Computed values

Q: What does vdW-DF-C09 give for Cu3GaSc2O6 (#12)?
A: The cell volume per atom is 12 Å^3/atom.

Q: What does r2SCAN+D3(BJ) give for SnTiS3Se (#6)?
A: The cell volume per atom is 22 Å^3/atom.

Task: estimate the PET-OMAD-S (machine-learned potential) result for InGa3P3As (R3m).
Answer: cell volume per atom 22 Å^3/atom

Q: What does DFT (r2SCAN) give for stannite Cu2ZnGeS4 (I-42m) (+2.4% uniaxial strain along [001])?
A: The cell volume per atom is 19 Å^3/atom.

Task: estimate the DFT (PBEsol) result for Rb4Br2IClF4 (#38).
Answer: cell volume per atom 27 Å^3/atom

Q: What does OFR2 give for SnCdAgCuSSe3 (#1)?
A: The cell volume per atom is 25 Å^3/atom.

Q: What does PET-OMAD-S (machine-learned potential) give for AuMgBa (#187)?
A: The cell volume per atom is 30 Å^3/atom.

Q: What does PET-MAD-S 1.6+D3(BJ) (machine-learned potential) give for Sc2H2ClBr3 (P3m1)?
A: The cell volume per atom is 19 Å^3/atom.

Q: What does DFT (r2SCAN) give for NbTl2FrS4 (#121) (+0.8% uniaxial strain along [110])?
A: The cell volume per atom is 33 Å^3/atom.

Q: What does hybrid DFT (HSE06) give for AlGa2AsSeS2 (#8)?
A: The cell volume per atom is 23 Å^3/atom.

Q: What does PET-OMAD-S (machine-learned potential) give for TaNb2AsBi2 (#44)?
A: The cell volume per atom is 21 Å^3/atom.

Q: What does hybrid DFT (HSE06) give for mercury titanate (#148)?
A: The cell volume per atom is 12 Å^3/atom.

Q: What does DFT (PBEsol) give for Al2CuAsSe2 (#119)?
A: The cell volume per atom is 22 Å^3/atom.

Q: What does hybrid DFT (HSE06) give for NiPtNb2 (#139)?
A: The cell volume per atom is 15 Å^3/atom.

Task: estimate the DFT (r2SCAN) result for CaCsN3O6 (#146).
Answer: cell volume per atom 15 Å^3/atom

Q: What does WC give for SrRbSb (#129)?
A: The cell volume per atom is 44 Å^3/atom.

Task: estimate the DFT (PBEsol) result for K2GeBr4 (C2/m) (-0.5% biaxial strain in the (001) plane).
Answer: cell volume per atom 31 Å^3/atom

Q: What does DFT (PBEsol) give for ordered CuS0.5Te0.5 (#115)?
A: The cell volume per atom is 20 Å^3/atom.

Task: estimate the DFT (r2SCAN) result for α-NaAlO2 (R-3m).
Answer: cell volume per atom 9 Å^3/atom

Measurements on Hg3Te2I2 (C2/c) find a volume of 34.77 Å³/atom (diffraction).
Task: estimate the MS1 result for Hg3Te2I2 (I213).
Answer: cell volume per atom 38 Å^3/atom

Task: estimate the DFT (PBEsol) result for ruthenium monosilicide (#216).
Answer: cell volume per atom 18 Å^3/atom

In the lab, SrPbF6 (P42/mmc) shows a volume of 15.20 Å³/atom (diffraction).
Task: estimate the MS0 result for strontium hexafluoroplumbate (#149).
Answer: cell volume per atom 18 Å^3/atom

Task: estimate the DFT (r2SCAN) result for ordered SnS0.25Se0.25Te0.5 (#25).
Answer: cell volume per atom 30 Å^3/atom

Task: estimate the DFT (LDA) result for AlKS2 (#166).
Answer: cell volume per atom 19 Å^3/atom

Q: What does DFT (PBEsol) give for Au6PdLi (#139)?
A: The cell volume per atom is 16 Å^3/atom.

Q: What does rev-vdW-DF2 give for Sn5Ge2Si3 (R3m) (at 2 GPa)?
A: The cell volume per atom is 28 Å^3/atom.

Task: estimate the PBEsol+D3(BJ) result for Cd2OS (#156) (at 2 GPa).
Answer: cell volume per atom 19 Å^3/atom

Task: estimate the MACE-MPA-0 (machine-learned potential) result for AlPtSr2 (#160) (+1% uniaxial strain along [11-20]).
Answer: cell volume per atom 34 Å^3/atom

Q: What does rVV10 give for WPbS4 (#1)?
A: The cell volume per atom is 23 Å^3/atom.

Task: estimate the DFT (r2SCAN) result for BaNbP2O8 (C2/m).
Answer: cell volume per atom 15 Å^3/atom

Task: estimate the r2SCAN+D3(BJ) result for BiSbSe3 (#160) (at 3 GPa).
Answer: cell volume per atom 26 Å^3/atom

Task: estimate the AM05 result for GaCd2LiTe4 (#121) (at 6 GPa).
Answer: cell volume per atom 28 Å^3/atom